Simulation summary

IrPt₂NiGe₂ (iridium platinum nickel germanide) (P4̄m2) by DFT-PBE => average volume per atom 14.9 Å³/atom
Ba₃Ti₂SnO₉ (barium titanium tin oxide) (Cmmm) by DFT-PBEsol => average volume per atom 13.1 Å³/atom
hexagonal lithium potassium sulfate by DFT-PBE => average volume per atom 14.7 Å³/atom; vs experiment: volume 14.12 Å³/atom (diffraction)
Ag-Au-Cd-Bi compound AgAuCd₂Bi₂ (R3m), (0001) biaxial strain, ε = +0.5% by DFT-PBE => average volume per atom 26.6 Å³/atom
CaSn2AsBi (P3m1) by DFT (LDA) => average volume per atom 29.2 Å³/atom
LaYO₃ (lanthanum yttrium oxide) (P3m1), under uniaxial strain of +1.5% in the [0001] direction by DFT (LDA) => average volume per atom 14.5 Å³/atom
PdRuSi₂ (palladium ruthenium silicide) (P2₁/m), (001) biaxial strain, ε = +1% by MACE-MPA-0 (machine-learned potential) => average volume per atom 14.4 Å³/atom
InAlO3 (R3c), +1.5% biaxial strain in the (0001) plane by DFT-PBE => average volume per atom 10.8 Å³/atom
CrTiHfN₃ (chromium titanium hafnium nitride) (P3m1) by SevenNet-l3i5 (machine-learned potential) => average volume per atom 10.0 Å³/atom
Mn₃Zr₃Ge₂Si (P6̄2m) by DFT-PBE => average volume per atom 16.4 Å³/atom
SiGe (P3̄m1) by DFT-PBE => average volume per atom 21.9 Å³/atom
Hf-Cu-Sn compound Hf₅CuSn₃ (P6₃/mcm) by PET-MAD-S 1.6 (machine-learned potential) => average volume per atom 20.3 Å³/atom
BaAl₂ZrO₆ (barium aluminum zirconium oxide) (R32), at a pressure of 2 GPa by DFT-PBE => average volume per atom 11.1 Å³/atom
VTaSe₄ (vanadium tantalum selenide) (P6̄m2) by PBE+D3(BJ) => average volume per atom 19.9 Å³/atom
Pb3MgNb2O9 (P-3m1) by DFT (r2SCAN) => average volume per atom 13.1 Å³/atom
GeSi₇ (R3m), under uniaxial strain of +3% in the [0001] direction by PET-OMat-S (machine-learned potential) => average volume per atom 21.2 Å³/atom
Fe₂O₃ (ferric oxide) (R3̄c) by rigid-ion Morse (force field) => average volume per atom 9.5 Å³/atom; vs experiment: Fe2O3 (C2/c): volume 10.07 Å³/atom (293 K, diffraction)
LiNa₂CuSe₂ (lithium sodium copper selenide) (P6̄m2), (0001) biaxial strain, ε = -0.5% by DFT (r2SCAN) => average volume per atom 19.8 Å³/atom
SnGeSi₂O₈ (P2/m), (001) biaxial strain, ε = -0.75% by DFT-PBEsol => average volume per atom 9.2 Å³/atom
Nb₃TaSi₈ (niobium tantalum silicide) (C222) by PET-OMat-S (machine-learned potential) => average volume per atom 14.8 Å³/atom
NiPd₃Ge₂Si₂ (Pm), under uniaxial strain of +1.5% in the [100] direction by MACE-MPA-0 (machine-learned potential) => average volume per atom 14.9 Å³/atom
LaPd₂Ge₂ (lanthanum palladium germanide) (I4/mmm) by DFT (r2SCAN) => average volume per atom 19.5 Å³/atom
cubic perovskite strontium stannate by vdW-DF-cx => average volume per atom 13.7 Å³/atom; vs experiment: SrSnO3 (Pnma): volume 13.07 Å³/atom (diffraction)
ZrO₂ (zirconia) (Pbcn) by DFT-PBE => average volume per atom 12.7 Å³/atom; vs experiment: ZrO2 (P21/c): volume 11.74 Å³/atom (diffraction)